With PBEsol, we obtain for orthorhombic Cu$_2$In$_3$Sn [Cmmm] an atomic volume of 20.5 Å^3/atom. With PBEsol, we obtain for tetragonal CoInAlSe$_4$ [I$\bar{4}$] a heat of formation of -0.44 eV/atom. With GAM, we obtain for tetragonal Ba$_2$Ag$_4$Sn$_3$P [P$\bar{4}$m2] (+4.5% shear strain between [110] and [001]) a density of states N(E) averaged over approximately E$_F$ ± 0.2 eV of 0.480 states/eV per atom. With PET-OMAD-S (machine-learned potential), we obtain for Sc3RhNi2Ge3 [Amm2] (+2.25% shear strain between [001] and [010]) a total energy per atom referenced to zero strain of 1.809 meV atom⁻¹ and a shear stress of 1.641 GPa. With GFN1-xTB (tight binding), we obtain for rhombohedral ScB$_6$As$_7$ [R3] (remark: without LO-TO splitting) an ω$_{max}$(Γ) of 731 cm-1. Calculations on hexagonal ScZr$_8$ [P6/mmm] with PBEsol yield a bulk modulus B of 97 GPa. Calculations on CS2 [Cmce] with HSE06+D3 yield a cell length a of 6.654 Å, a b lattice parameter of 5.616 Å, a lattice parameter c of 9.478 Å, a mass per unit volume of 1.428 g/cm3, an average nearest-neighbor distance ⟨d$_{NN}$⟩ of 1.542 Å and a distance from carbon to the closest atom in its first coordination shell of 1.542 Å. In experiments on CS2 (Cmce), a = 6.344, b = 5.524, c = 8.997 Å (single crystal, 143 K, single-crystal X-ray diffraction, on the paper's own axes) and the density is 1.554 g/cm³. With r2SCAN+D3(BJ), we obtain for trigonal Hf$_2$SnS$_4$Se$_2$ [P3m1] (at 2 GPa) an atomic volume of 22.3 Å^3/atom. Calculations on Ga8P7Sb [I-42m] with GLLB-SC yield a m$_e$* of 0.37 m₀. Calculations on rhombohedral VRu$_5$ZrN$_7$ [R3m] (on the lattice of VTi5ZrN7) with PBEsol yield a magnetic moment per atom of 0.10 μ_B/atom. With PBEsol, we obtain for orthorhombic In$_3$Ga$_3$PSb$_5$ [Pmm2] (-3.6% biaxial strain in the (001) plane) an atomic volume of 23.4 Å^3/atom. With LDA, we obtain for rhombohedral Sc$_2$Se$_2$Te [R3m] an atomic volume of 24.0 Å^3/atom. With r²SCAN, we obtain for BeAs2 [C2/c] (+1.6% biaxial strain in the (001) plane, other dimensions held) a hole conductivity effective mass (directional harmonic mean) of 0.190 m₀, a total energy per atom referenced to zero strain of 5.254 meV atom⁻¹ and a mean in-plane stress σ$_∥$ (positive = tensile) of 2.732 GPa. Calculations on rhombohedral Ru$_2$Ge$_3$ [R$\bar{3}$c] with HSE06 yield a theoretical minimum vertical band gap of 1.096 eV. Measurements on Ru2Ge3 (high-temperature, P-4c2) find a band gap of 0.34 eV (thermal gap). Calculations on In2Al4P3Sb3 [P-4m2] with HSE06 yield a theoretical band gap of 1.06 eV. Calculations on Mg2LaSi2 [P4/mmm] with r²SCAN yield a heat of formation of -0.53 eV/atom. With HSE06, we obtain for monoclinic Hg$_2$Zn$_3$Se$_3$Te$_2$ [Cm] an atomic volume of 27.8 Å^3/atom. Calculations on monoclinic C$_{14}$H$_8$Se$_2$ [P2$_1$/c] (at 1.5 GPa) with rVV10 yield a theoretical band gap of 2.11 eV. With r²SCAN, we obtain for hexagonal ZrTaSi [P$\bar{6}$2m] a heat of formation of -0.69 eV/atom. Calculations on trigonal ZnSbP [P3m1] with LDA yield an atomic volume of 19.3 Å^3/atom. With r2SCANh, we obtain for trigonal Hf$_3$Zr$_2$SSe$_9$ [P3m1] a theoretical band gap of 1.15 eV. With r²SCAN, we obtain for tetragonal Fe$_9$Co$_2$Mn [P4/mmm] a magnetic moment per atom of 2.59 μ_B/atom. With HSE06, we obtain for monoclinic VAu$_4$ [C2/m] (-2.4% biaxial strain in the (001) plane) a density of states N(E) averaged over approximately E$_F$ ± 0.4 eV of 0.227 states/eV per atom, a highest spin moment of any atom of 2.547 μB, a total energy per atom referenced to zero strain of 10.12 meV atom⁻¹ and a mean in-plane stress σ$_∥$ (positive = tensile) of -4.116 GPa. As measured, unstrained VAu4 (I4/m) has an ordered moment of 1 μB (for V, pulsed-field magnetization). With MGGAC, we obtain for CrCoPt2 [P4/mmm] (+1.5% biaxial strain in the (001) plane) a density of states N(E) averaged over approximately E$_F$ ± 0.2 eV of 1.013 states/eV per atom, a spin polarisation in the vicinity of the Fermi level of -22.22 % and a highest spin moment of any atom of 3.061 μB.